Computed values

Calculations on ScMgNO in P4/mmm with r²SCANh yield a theoretical largest E<sub>g</sub> near the Fermi energy of 1.923 eV and a theoretical occupied-unoccupied gap of 1.923 eV.

With HISS, we obtain for Se on the S site in Cu<sub>3</sub>LaS<sub>3</sub> in R-3 (1 in 12) a theoretical largest E<sub>g</sub> near the Fermi energy of 2.495 eV and a theoretical occupied-unoccupied gap of 2.495 eV.

With PBEsol+SOC, we obtain for Sc on the La site in IrLaH<sub>6</sub> in R-3m (1 in 4) a theoretical largest E<sub>g</sub> near the Fermi energy of 1.811 eV and a theoretical occupied-unoccupied gap of 1.811 eV.

Calculations on a neutral missing Se atom (site 1 of 7) in ordered ZnS<sub>0.125</sub>Se<sub>0.875</sub> in P3m1 (48-atom cell) with WC yield a theoretical largest E<sub>g</sub> near the Fermi energy of 1.319 eV and a theoretical occupied-unoccupied gap of 1.319 eV.

With RS-DDH, we obtain for Si on the As site in ordered Cs<sub>1.5</sub>Na<sub>1.5</sub>As in R-3m (1 in 8) (remark: doubtful: the k-mesh, or the interpolation on it, may be too coarse) a theoretical largest E<sub>g</sub> near the Fermi energy of 0.475 eV, a net spin magnetic moment per cell of 2.999 μB and a largest atomic spin magnetic moment of 0.400 μB.

Calculations on neutral interstitial H in CsNiBr<sub>3</sub> (cesium nickel bromide) in P6<sub>3</sub>/mmc (30-atom cell) with DFT (PBEsol) yield a theoretical largest E<sub>g</sub> near the Fermi energy of 0.533 eV and a theoretical occupied-unoccupied gap of 0.533 eV.

Calculations on ordered BaCd<sub>0.5</sub>Zn<sub>0.5</sub>OS in P3m1 with r²SCAN+rVV10+SOC yield a theoretical largest E<sub>g</sub> near the Fermi energy of 2.516 eV and a theoretical occupied-unoccupied gap of 2.516 eV.

With r²SCAN0, we obtain for Br substituting for S (next to 3 Mo) in WMoSTe3 in P3m1 (1 in 6) a theoretical largest E<sub>g</sub> near the Fermi energy of 0.454 eV and a theoretical occupied-unoccupied gap of 0.000 eV.

With vdW-DF2, we obtain for a neutral Rh-on-Na antisite in NaRhSe2 in R-3m (28-atom cell) a theoretical largest E<sub>g</sub> near the Fermi energy of 0.284 eV and a theoretical occupied-unoccupied gap of 0.284 eV.

In the lab, undoped LiNbO3 (R3c) shows an optical gap of 3.91 eV (UV absorption edge at an absorption coefficient of 20 cm-1). With DD-r²SCANH, we obtain for Sn substituting for Li in ilmenite-type LiNbO3 in R-3 (1 in 8) a theoretical largest E<sub>g</sub> near the Fermi energy of 2.595 eV, a theoretical occupied-unoccupied gap of 2.317 eV, a net spin magnetic moment per cell of 1 μB and a largest atomic spin magnetic moment of 0.498 μB.

With MGGAC, we obtain for Ag on the Mg site (site 4 of 4) in ordered Mg<sub>0.875</sub>Zn<sub>0.125</sub>O in P4/mmm (1 in 28) a theoretical largest E<sub>g</sub> near the Fermi energy of 2.768 eV and a theoretical occupied-unoccupied gap of 0.699 eV.

With MGGAC, we obtain for Sr substituting for Rb in CsRbAuCl in R3m (1 in 7) a theoretical largest E<sub>g</sub> near the Fermi energy of 2.701 eV and a theoretical occupied-unoccupied gap of 0.000 eV.

Calculations on S substituting for Te (next to 1 Be) in BeCd4Te5 in Cm (1 in 15) with DD-r²SCANH+SOC yield a theoretical largest E<sub>g</sub> near the Fermi energy of 1.808 eV and a theoretical occupied-unoccupied gap of 1.808 eV.

Experimentally, undoped CdGa2O4 (Fd-3m) has a band gap of 3.5 eV (powder, diffuse reflectance). Calculations on N on the O site (site 1 of 3) in CdGa<sub>2</sub>O<sub>4</sub> (cadmium gallate) in Ama2 (1 in 24) with evGW0@r²SCAN yield a theoretical largest E<sub>g</sub> near the Fermi energy of 2.150 eV and a theoretical occupied-unoccupied gap of 2.150 eV.

With hybrid DFT (HSE06), we obtain for a neutral missing S atom (next to 4 Mg) in ordered Mg<sub>0.5</sub>Cd<sub>0.5</sub>S in R3m (32-atom cell) a theoretical largest E<sub>g</sub> near the Fermi energy of 1.594 eV and a theoretical occupied-unoccupied gap of 1.594 eV.

Experiment gives undoped AlSb (F-43m) a band gap of 1.65 eV (indirect). Calculations on vanadium on the Al site in zinc-blende aluminum antimonide (1 in 16) with evGW@r²SCAN yield a theoretical largest E<sub>g</sub> near the Fermi energy of 1.122 eV and a theoretical occupied-unoccupied gap of 1.122 eV.

With hybrid DFT (HSE06), we obtain for Ga on the Zn site (site 1 of 3) in Zn<sub>3</sub>Cd<sub>3</sub>STe<sub>5</sub> in P1 (1 in 6) a theoretical largest E<sub>g</sub> near the Fermi energy of 1.189 eV and a theoretical occupied-unoccupied gap of 0.000 eV.

Calculations on I on the Br site in CaNaClBr<sub>2</sub> in Cmcm (1 in 12) with SCAN0 yield a theoretical largest E<sub>g</sub> near the Fermi energy of 6.172 eV and a theoretical occupied-unoccupied gap of 6.172 eV.

Calculations on B on the N site in AgNCO in P2<sub>1</sub>/m (1 in 12) with HSE06+D3(BJ) yield a theoretical largest E<sub>g</sub> near the Fermi energy of 2.656 eV and a theoretical occupied-unoccupied gap of 1.233 eV.

Calculations on a neutral F vacancy in Li2HfF6 in P-31m (27-atom cell) with GW (G0W0@r²SCAN) yield a theoretical largest E<sub>g</sub> near the Fermi energy of 6.014 eV and a theoretical occupied-unoccupied gap of 3.675 eV.

With r²SCAN+D4, we obtain for Bi on the Se site (site 2 of 2) in ordered CdSe<sub>0.75</sub>Te<sub>0.25</sub> in P-4m2 (1 in 12) (remark: doubtful) a theoretical largest E<sub>g</sub> near the Fermi energy of 0.410 eV.

Calculations on Ru on the In site (site 3 of 4) in ordered In<sub>0.8</sub>Al<sub>0.2</sub>P<sub>0.8</sub>As<sub>0.2</sub> in Imm2 (1 in 20) with hybrid DFT (HSE06) (remark: doubtful) yield a theoretical largest E<sub>g</sub> near the Fermi energy of 0.697 eV.

As measured, MgO (Fm-3m) has a band gap of 7.8 eV (direct). Calculations on periclase (magnesium oxide) with mBJ yield a theoretical largest E<sub>g</sub> near the Fermi energy of 6.894 eV and a theoretical occupied-unoccupied gap of 6.894 eV.

With hybrid DFT (HSE06), we obtain for a neutral Te vacancy (next to 2 Be and 2 Cd) in BeCd2SeTe2 in Imm2 (30-atom cell) a theoretical largest E<sub>g</sub> near the Fermi energy of 2.207 eV and a theoretical occupied-unoccupied gap of 2.207 eV.

Calculations on Ga on the In site (site 1 of 2) in InKCl<sub>3</sub> in R3 (1 in 8) with DD-RSH-CAM yield a theoretical largest E<sub>g</sub> near the Fermi energy of 4.405 eV and a theoretical occupied-unoccupied gap of 4.405 eV.

With HSE06@PBE, we obtain for double perovskite barium zinc tungstate a theoretical largest E<sub>g</sub> near the Fermi energy of 4.847 eV and a theoretical occupied-unoccupied gap of 4.847 eV.

Calculations on Br substituting for O (site 2 of 2) in Ba2SrO3 in Immm (16.7% Br) with TASK yield a theoretical largest E<sub>g</sub> near the Fermi energy of 3.719 eV and a theoretical occupied-unoccupied gap of 0.000 eV.

Experiment gives HCrO2 (phase not stated) an optical gap of 3.0 eV (n-type inner layer of passive film on Cr, pH 8.5 buffer, photocurrent spectroscopy). With hybrid DFT (HSE06), we obtain for HCrO2 in Pc a theoretical largest E<sub>g</sub> near the Fermi energy of 4.581 eV, a theoretical occupied-unoccupied gap of 4.581 eV and a largest atomic spin magnetic moment of 2.583 μB.

With hybrid DFT (HSE06), we obtain for Zn on the Cu site in CuAsO<sub>4</sub> in I-4 (1 in 4) a theoretical largest E<sub>g</sub> near the Fermi energy of 2.917 eV, a theoretical occupied-unoccupied gap of 0.763 eV, a net spin magnetic moment per cell of 1 μB and a largest atomic spin magnetic moment of 0.159 μB.

Calculations on ordered Sn<sub>0.2</sub>Ge<sub>0.8</sub>S<sub>0.4</sub>Te<sub>0.6</sub> in Cm with HSE12 yield a theoretical largest E<sub>g</sub> near the Fermi energy of 0.717 eV and a theoretical occupied-unoccupied gap of 0.717 eV.

When SiC (F-43m) is measured, the band gap is 2.3 eV (β (cubic, 3C)). With r²SCAN+rVV10, we obtain for 3C-silicon carbide a theoretical largest E<sub>g</sub> near the Fermi energy of 1.678 eV and a theoretical occupied-unoccupied gap of 1.678 eV.

Calculations on Na on the Rb site in AuRbC<sub>2</sub> in P4/mmm (1 in 8) with LC-ωPBE+SOC yield a theoretical largest E<sub>g</sub> near the Fermi energy of 7.307 eV and a theoretical occupied-unoccupied gap of 7.307 eV.